Computed values

Q: What does PET-OMAD-S (machine-learned potential) give for Ba2AuAs [R3m]?
A: The average volume per atom is 36 Å³ per atom.

Task: estimate the DFT (r2SCAN) result for TaCoCuAl [F-43m].
Answer: longitudinal acoustic velocity (polycrystalline average) 5.281 km s⁻¹, polycrystalline shear wave velocity 2.494 km s⁻¹ and elastic-constant Debye temperature TD 353.4 K

Q: What does DFT (r2SCAN) give for NbW3 [P4/mmm] (remark: without LO-TO splitting)?
A: The highest Γ-point phonon frequency is 263 cm-1.

Task: estimate the DFT-PBEsol result for LiCaAs [P-6m2].
Answer: computed smallest direct gap 1.048 eV

Task: estimate the DFT (r2SCAN) result for TaNi6Ga [P4/mmm].
Answer: room-temperature resistivity 18 μΩ·cm

Task: estimate the hybrid DFT (HSE06) result for BaCaZnTe3 [Cmcm].
Answer: computed band gap 2.1 eV

Q: What does r2SCAN+rVV10 give for MgScPtZn [F-43m]?
A: The average volume per atom is 17 Å³ per atom.

Q: What does hybrid DFT (HSE06) give for ordered Si0.5Ge0.5 [P-6m2]?
A: The computed smallest direct gap is 0.969 eV.

Task: estimate the HSEsol result for BaCd2S3 [Immm].
Answer: average volume per atom 24 Å³ per atom

Q: What does DFT-PBEsol give for BaCu2HfS4 [I222] (-2.4% strain applied along the [100] axis)?
A: The lowest optical-branch frequency at the BZ center (negative for an imaginary mode) is -33.35 cm-1, the average high-frequency dielectric constant is 7.328 and the static refractive index n(0) averaged over directions is 2.707.

Task: estimate the QSGW result for SrMg2Bi2 [I4/mmm] (+1% biaxial strain in the (001) plane).
Answer: computed band gap 0.4 eV

Q: What does DFT-PBEsol give for Sn3Si7 [I-4m2] (-1% biaxial strain in the (001) plane)?
A: The computed band gap is 0.0 eV.

Task: estimate the DFT (r2SCAN) result for Sn3C5 [P-43m].
Answer: mass density 6.668 g/cm³, average nearest-neighbor distance 1.861 Å, lattice parameter along the a axis 4.697 Å and mean C-site bond distance (CN = 4) 1.977 Å

Q: What does evGW@r2SCAN give for CdHg3ZnS5 [R3m]?
A: The computed smallest direct gap is 0.853 eV.

Task: estimate the DFT-PBEsol result for ScCuIn [F-43m].
Answer: lowest optical-branch frequency at the BZ center (negative for an imaginary mode) 163.5 cm-1 and electronic mean free path at T = 300 K 3.243 nm

Q: What does vdW-DF-cx give for 1T-TiS2?
A: The average volume per atom is 18 Å³ per atom.
Experiment gives it a volume of 19.14 Å³/atom (diffraction).